First-principles data

Mn2CoNi in Pmmm, -1% biaxial strain in the (001) plane | MEAM (force field) | elastic strain energy 1.967 meV per atom | direction-averaged in-plane stress σip (positive for tension) -2.733 GPa
AsMgNa in P4/nmm | DFT (PBEsol) | unit-cell edge length a 4.382 Å | c 7.129 Å | density 2.966 g/cm3 | average nearest-neighbour interatomic distance 2.778 Å | smallest first-neighbour distance of sodium 2.966 Å | longest Na–neighbour distance in the first coordination sphere 3.638 Å; vs experiment: a = 4.417, c = 7.13 Å (diffraction)
calcite-type AlBO₃ | DFT (PBEsol) | effective mass of electrons 0.92 m₀
In₂O₃ in Pnma | SCAN (remark: doubtful: it includes the strain energy of another functional's geometry) | formation enthalpy -1.65 eV per atom; vs experiment: In2O3 (cubic, Ia-3): formation enthalpy -925.79 kJ/mol (298.15 K)